Calculated properties

Q: What does DFT-PBEsol give for cadmium zinc oxide (CdZn5O6) [No. 8] (uniaxially strained by -0.8% along [001])?
A: The volume is 12 Å³/atom.

Q: What does DFT-PBE give for ordered Na0.5Li0.5NbO3 [No. 146] ((11-20) in-plane biaxial strain of -1.6%)?
A: The energy relative to the unstrained cell is 3.867 meV/atom and the mean in-plane stress, positive in tension is -3.243 GPa.

Q: What does MACE-MPA-0 (machine-learned potential) give for LaSi6 [P4/nbm]?
A: The formation energy is 0.0 eV/atom.

Task: estimate the DFT-PBEsol result for Ti3Co3Ge2Si [P-62m] (-0.5% biaxial strain in the (0001) plane).
Answer: volume 13 Å³/atom

Q: What does DFT-PBEsol give for titanium molybdenum carbide (TiMoC) [No. 160]?
A: The density of states within about 0.2 eV of the Fermi level is 0.734 states/eV per atom and the mean Fermi velocity is 2.613 10⁵ m/s.

Q: What does HSE06@PBE give for AgYO2 [P63/mmc] (-1.5% biaxial strain in the (11-20) plane)?
A: The calculated band gap is 4.0 eV.

Q: What does DFT-r2SCAN give for CsBaBr3 [Pnma]?
A: The calculated band gap is 5.0 eV.

Task: estimate the DFT-PBE result for orthorhombic perovskite ScAlO3 ((001) in-plane biaxial strain of -2.4%).
Answer: longest distance from Al to its first shell of neighbours 1.897 Å and strain normal to the (001) plane 1.684 %

Q: What does DFT-PBEsol give for ordered AlP0.25As0.75 [No. 25] (remark: doubtful)?
A: The hole mass (harmonic mean over directions) is 0.259 m_e.

Task: estimate the DFT-r2SCAN result for yttrium niobium oxide (Y3NbO7) [No. 65] (under 5 GPa pressure).
Answer: hole mass (harmonic mean over directions) 1.514 m_e

Q: What does EAM (force field) give for the Co-Fe compound Co3Fe [No. 221] (at the lattice parameters of Pt3Fe) (remark: without LO-TO splitting)?
A: The highest zone-center phonon frequency is 175 cm-1.

Q: What does DFT-PBEsol give for the Au-Cu-Sn compound Au3Cu3Sn2 [No. 187]?
A: The calculated band gap is 0.0 eV.

Task: estimate the DFT (LDA) result for ordered Sn0.625Ge0.375O [No. 8] (remark: doubtful: it includes the strain energy of another functional's geometry).
Answer: formation energy -1.3 eV/atom

Q: What does DFT-PBEsol give for barium strontium ruthenium oxide (BaSr2Ru3O9) [No. 123] ((100) plane strained biaxially by +1%, remaining dimensions unchanged)?
A: The spin polarisation near the Fermi level is 0.17 % and the mean in-plane stress, positive in tension is 4.243 GPa.

Q: What does DFT-r2SCAN give for ScGa2In3N6 [C2/m] (+1% uniaxial strain along [001])?
A: The calculated band gap is 1.4 eV.

Q: What does PBE+U give for cadmium cobalt vanadium oxide (CdCoVO4) [No. 59]?
A: The lattice constant a is 6.032 Å, the lattice constant b is 11.02 Å and the lattice constant c is 5.173 Å.

Task: estimate the PET-OMat-S (machine-learned potential) result for lead titanium niobium oxide (Pb2TiNbO6) [No. 123].
Answer: elastic constant C44 64.26 GPa, Poisson's ratio (Hill average) 0.311, longitudinal speed of sound in a polycrystal 5.782 km/s, transverse speed of sound in a polycrystal 3.030 km/s and elastic Debye temperature 426.2 K

Task: estimate the DFT-PBE result for PdCoO2 delafossite (uniaxially strained by +1.2% along [11-20]).
Answer: volume 11 Å³/atom

Task: estimate the PET-OMat-S+D3(BJ) (machine-learned potential) result for chromium iodide (CrI2) [No. 4] ((010) in-plane biaxial strain of +3%).
Answer: volume 33 Å³/atom
Measurements on unstrained CrI2 (Cmc21) find a volume of 33.43 Å³/atom (diffraction).

Q: What does DFT-PBE give for β-MoGe2 [No. 139] ((001) in-plane biaxial strain of +0.5%)?
A: The lowest optical phonon at the zone centre (negative if imaginary) is 171.0 cm⁻¹.

Task: estimate the MACE-MPA-0 (machine-learned potential) result for MgB2TiO6 [No. 148].
Answer: shear modulus (Hill average) 85.51 GPa, Young's modulus (Hill average) 215.2 GPa, elastic constant C11 335.0 GPa, elastic constant C12 102.9 GPa, elastic constant C13 68.53 GPa and elastic constant C33 221.4 GPa

Task: estimate the DFT-PBEsol result for the Ce-Co-Ag compound CeCo3Ag2 [No. 191] (remark: doubtful).
Answer: volume 16 Å³/atom

Q: What does SCAN give for LaHf2TaO8 [I-4]?
A: The calculated band gap is 4.4 eV.

Task: estimate the AM05 result for lanthanum yttrium oxide (LaYO3) [No. 164].
Answer: hole mass (harmonic mean over directions) 8.176 m_e